First-principles data

Crystal  Space group  System  expt.  Method  Remark  Result
Mn3Fe3Ni4  P4/mmm  +3.6% uniaxial strain along [110], other dimensions held  -  DFT (PBEsol)  doubtful  magnetic moment 1.01 μB per atom
zinc zirconium titanium oxide Zn$_{2}$ZrTiO$_{6}$  #12  +2% biaxial strain in the (001) plane, other dimensions held  -  DFT (PBE)  -  mean distance to the nearest neighbour 1.980 Å; shortest distance from O to its first shell of neighbours 1.926 Å; longest distance from O to its first shell of neighbours 2.205 Å
zinc hafnium oxide ZnHfO$_{3}$  #161  -  -  DFT (PBE)  doubtful  hole mass (harmonic mean over directions) 2.381 m_e
antimony dioxide (SbO$_{2}$)  #136  -  Sb2O4 (phase not stated): formation enthalpy = -209 kcal/mol  SCAN  doubtful: it includes the strain energy of another functional's geometry  formation energy -1.28 eV per atom
diniobium pentoxide (Nb$_{2}$O$_{5}$)  #65  -  Nb2O5 (orthorhombic, Pbam): band gap = 3.5 eV  AM05  -  theoretical smallest direct gap 2.110 eV
zirconium chloronitride (ZrNCl)  -  nanosheet  -  DFT (PBEsol)  -  theoretical band gap 1.90 eV
rock-salt cadmium monosulfide  -  started as rocksalt  -  MACE-MPA-0 (machine-learned potential)  doubtful: it includes the strain energy of another functional's geometry  energy relative to the zinc blende structure 133.1 meV/atom
WReS$_{2}$Se$_{2}$  #6  +1.5% biaxial strain in the (001) plane  -  DFT-LDA  -  density of states within about 0.4 eV of the Fermi level 0.405 states/eV per atom; energy relative to the unstrained cell 4.496 meV/atom; mean in-plane stress, positive in tension 2.563 GPa
titanium orthosilicate (TiSiO$_{4}$)  #166  -  -  DFT (PBEsol)  doubtful: it includes the strain energy of another functional's geometry  formation energy -2.87 eV per atom
bismuth(III) iodide (BiI$_{3}$)  -  nanosheet  -  PBE+D3  -  ionization energy 6.60 eV
FeCo2  R3m  +3% biaxial strain in the (10-10) plane  -  vdW-DF2  -  theoretical band gap 0.00 eV
fcc titanium  -  -  Ti (P63/mmc): bulk modulus = 107.3 GPa (300 K)  DFT (PBE)  -  bulk modulus 110 GPa
InBN2  P3m1  on the lattice of GaBN2  -  r2SCAN meta-GGA  -  mean distance to the nearest neighbour 1.611 Å; mean distance from the In site to its 4 nearest neighbours 1.954 Å
kesterite-type copper zinc tin sulphide  -  +1.6% biaxial strain in the (001) plane  unstrained Cu2ZnSnS4 (I-4): volume = 20.02 Å³/atom (293 K, diffraction)  MACE-MPA-0 (machine-learned potential)  -  volume 20.6 Å³ per atom
MnNi3F8  P2/m  -0.8% biaxial strain in the (001) plane  -  DFT (PBEsol)  -  magnetic moment 0.25 μB per atom
Co3PdCu2  P3m1  -  -  DFT (PBE)  -  formation energy 0.10 eV per atom
barium iron titanium oxide BaFe$_{2}$TiO$_{6}$  #167  -  -  PBE+U  -  lattice constant a 5.213 Å; lattice constant c 37.65 Å
Ge$_{7}$Si$_{3}$  #160  -  -  DFT (PBEsol)  -  lowest optical phonon at the zone centre (negative if imaginary) 46.97 cm⁻¹
CdHgSTe  P3m1  -  -  DFT (PBEsol)  doubtful  elastic constant C44 10.90 GPa; Poisson's ratio (Hill average) 0.382; longitudinal speed of sound in a polycrystal 3.107 km/s; transverse speed of sound in a polycrystal 1.359 km/s; elastic Debye temperature 147.5 K
HgCd$_{3}$S$_{3}$Se  #156  on the lattice of HgZn3S3Se  -  HSE06 hybrid DFT  -  theoretical smallest direct gap 1.651 eV
hafnium zirconium molybdenum nitride HfZr$_{3}$Mo$_{2}$N$_{6}$  #164  +0.5% biaxial strain in the (11-20) plane  -  DFT (PBE)  -  theoretical band gap 0.00 eV
SnSeTe  R3m  on the lattice of MoSeTe  -  PBE+D3(BJ)  -  density of states within about 0.2 eV of the Fermi level 0.576 states/eV per atom; mean Fermi velocity 8.627 10⁵ m/s
MgZnSc4O8  F-43m  -2.4% uniaxial strain along [001]  -  PBE0  -  theoretical smallest direct gap 6.100 eV
BaCaMg4As4  P2/m  -1.6% biaxial strain in the (001) plane  -  DFT (PBEsol)  -  volume 24.2 Å³ per atom